Compound	Symmetry	Functional	Remark	net magnetic moment μ [μB/atom]	measured
orthorhombic ZnCuP	#62	r²SCAN	-	0.00	-
Ta3SnB	Cmcm	r²SCAN+rVV10	-	0.00	-
MgInIO6	P42nm	r²SCAN+rVV10	-	0.00	-
CuS	R-3m	r²SCAN	-	0.00	-
hexagonal CdNi4La	#186	r²SCAN	-	0.19	-
orthorhombic Cu2Tl2GeS4	#49	HSE06+D3	-	0.00	-
tetragonal BiAuPd8	#83	r²SCAN+rVV10	-	0.00	-
tetragonal Al4CeC4	#87	r²SCAN	-	0.00	-
rhombohedral Zn5TeSe4	#160	r²SCAN+rVV10	-	0.00	-
orthorhombic TcThSi	#62	r²SCAN	-	0.00	-
orthorhombic AlBa2Ge	#59	r²SCAN+rVV10	-	0.20	-
rhombohedral WLu6O12	#148	r²SCAN	-	0.00	-
PbZrF6	Cmme	r²SCAN	-	0.00	-
monoclinic zirconium(IV) nitride (Zr3N4)	#13	r²SCAN	-	0.00	-
rhombohedral cesium magnesium fluoride (CsMgF3)	#166	r²SCAN+rVV10	-	0.00	-
rhombohedral U2PbO7	#166	r²SCAN	-	0.00	-
rhombohedral lanthanum nickel manganite	#148	r²SCAN+U	-	0.50	La2NiMnO6 (P21/c): saturation moment per atom 0.424 μB (polycrystal, magnetisation at 5 K and 5 T)
tetragonal AlInCdTe4	#82	HSE06+D3	-	0.00	-
1T-platinum ditelluride	-	r²SCAN+rVV10	-	0.00	-
tetragonal CuYAs2	#139	r²SCAN	-	0.00	-
trigonal Sn2Pt2Y	#164	r²SCAN	-	0.00	-
2H delafossite AlAuO2	-	r²SCAN+rVV10	-	0.00	-
InAlI4	C2/m	HSE06+D3	-	0.00	-
orthorhombic Nb3Ti2Ge3	#63	r²SCAN	-	0.00	-
tetragonal RuUSb2	#129	r²SCAN	-	0.00	-
NiBe2	I4/mmm	GGA-PBE	-	0.00	-
tetragonal MgLaSb2	#129	r²SCAN+rVV10	-	0.10	-
trigonal ZrHgTe2	#164	r²SCAN+rVV10	-	0.00	-
tetragonal thallium pertechnetate (TlTcO4)	#88	r²SCAN+rVV10	-	0.00	-
hexagonal AcSi2	#191	GGA-PBE	-	0.00	-
orthorhombic Sc2BaSb	#63	r²SCAN+rVV10	the magnetic order is undecided	0.20	-
tetragonal NaSiBO4	#82	r²SCAN	-	0.00	-